| Crystal | Symmetry | Case | Method | Calculated E_gap [eV] | measured |
|---|---|---|---|---|---|
| Hf2ZrTiSe8 | P2/m | sheet, 1 layer | HSE06+D3 | 0.87 | - |
| ordered Hf0.5Ti0.5S2 | P21 | (001) surface plane, 12.2 Å thin film | PBEsol | 0.55 | - |
| BiInS3 | Pnma | (001) surface plane, 19.5 Å thin film | SG4 | 1.69 | BiInS3 (Pnma): band gap = 1.3 eV (film, 500 nm, optical absorption) |
| YFe4Ge2 | P42/mnm | (100) surface plane, 7.1 Å thin film | HSE06 | 0.00 | - |
| RbAg2AuSe2 | C2/m | - | PBEsol | 1.27 | - |
| AgGaTe2 | P21/c | - | HSE06 | 1.30 | AgGaTe2 (chalcopyrite, I-42d): band gap = 1.32 eV (direct) |
| RuPt2O6 | P-31m | - | LDA | 0.00 | - |
| PbHfO3 | C2/m | (110) surface, 11.2 Å film | HSE06 | 3.61 | bulk PbHfO3 (perovskite, Pbam): band gap = 3.4 eV (optical measurement) |
| Ga3AlPAs3 | P3m1 | (11-20) surface, 5.9 Å film | HISS+SOC | 1.79 | - |
| Ta3V2S8 | C2/m | - | AM05 | 0.00 | - |
| ScGe2 | Cmcm | (001) surface plane, 7.6 Å thin film | HSE06 | 0.00 | bulk ScGe2 (Cmcm): band gap = 0 eV (a metal, no gap) |
| CoSn2 | I4/mcm | (101) surface plane, 8.2 Å thin film | r2SCAN+rVV10 | 0.00 | - |
| Sc2RhGeSi | C2/m | (010) surface, 8.0 Å film | r2SCAN | 0.00 | - |
| NbNi | P4/mmm | (110) surface plane, 9.6 Å thin film | HSE06 | 0.00 | - |
| LaRuIrGa2 | I-4m2 | - | r2SCAN | 0.00 | - |
| RhCu2 | P-3m1 | (0001) surface plane, 6.3 Å thin film | HSE06 | 0.00 | - |
| Pd3AsSe | C2/m | (001) surface plane, 12.8 Å thin film | LDA | 0.00 | - |
| NaO2Cl | C2/c | (100) surface, 5.8 Å film | HSE12 | 5.48 | - |
| KPF6 | R-3 | (11-20) surface, 3.7 Å film | GAM | 7.46 | - |
| Li3Hg2In3SeS7 | P1 | - | HSE06 | 2.29 | - |
| ordered Mg0.5Zn0.5Te | Pmn21 | - | PBEsol | 1.67 | - |
| RhAuIn4 | - | thin film exposing the (101) face, parent-cubic {111} orientation, thickness of about 7 Å, with replacement of the outermost indium by thallium | HSE06 | 0.00 | - |
| MgNiN | P4/mmm | - | PBEsol+DMFT | 0.00 | - |
| YCuS2 | P212121 | - | HISS | 2.52 | - |